| Crystal | Space group | Case | Functional | Remark | Result | measured |
|---|---|---|---|---|---|---|
| In3La | Pm-3m | neutral In antisite on the La site, in the lanthanum-rich limit, using a cell of 32 atoms | SevenNet-0 (machine-learned potential) | - | energy of formation 2.6 eV | - |
| S5SeTi3 | P3m1 | - | PBE+D2 | - | DOS within ~0.4 eV of EF 0.237 states/eV per atom | - |
| zinc-blende CdTe | - | - | DFT (PBEsol) | - | cell volume per atom 34 Å^3/atom | volume = 34.01 Å³/atom (diffraction) |
| β-N4Si3 | P6_3/m | (0001) face, 4.4-Å-thick slab | DFT-LDA | - | electron affinity (EA) 4.9 eV | N4Si3 (amorphous): electron affinity = 2.1 eV |
| ordered SnSe0.75S0.25 | Pm-3m | - | PET-OMat-S (machine-learned potential) | - | cell volume per atom 27 Å^3/atom | - |
| B2MgO6Sr2 | C2/m | - | DFT (PBE) | - | computed VBM–CBM gap 4.6 eV | optical gap = 7.21 eV (single crystal, UV cut-off edge in transmission) |
| MoN2Ru | P6_3/mmc | (11-20) face, 5.7-Å-thick slab | DFT (PBEsol) | - | surface energy σ 2.0 J/m2 | - |
| Hf3S4Se2 | C2/m | - | r²SCAN+D3(BJ) | doubtful | effective mass of electrons 0.58 m_e | - |
| WMoTe4 | P21/m | neutral Mo vacancy, 24-atom cell | optB88-vdW | - | DOS within ~0.4 eV of EF 0.430 states/eV per atom | - |
| ordered AlP0.5As0.5 | Pmc2_1 | - | DFT-LDA | - | formation energy -0.5 eV per atom | - |
| HfSSe | C2/m | atomically thin sheet, 1 monolayer | PBE+D3(BJ) | - | cleavage energy Ecl 0.4 J/m2 | - |
| CdPt2Sr2 | Immm | (100) face, 9.1-Å-thick slab | DFT (PBEsol) | - | mean nearest-neighbor separation 2.789 angstrom; slab thickness between the outermost nuclei 7.071 angstrom; minimum distance between any two atoms 2.593 angstrom | - |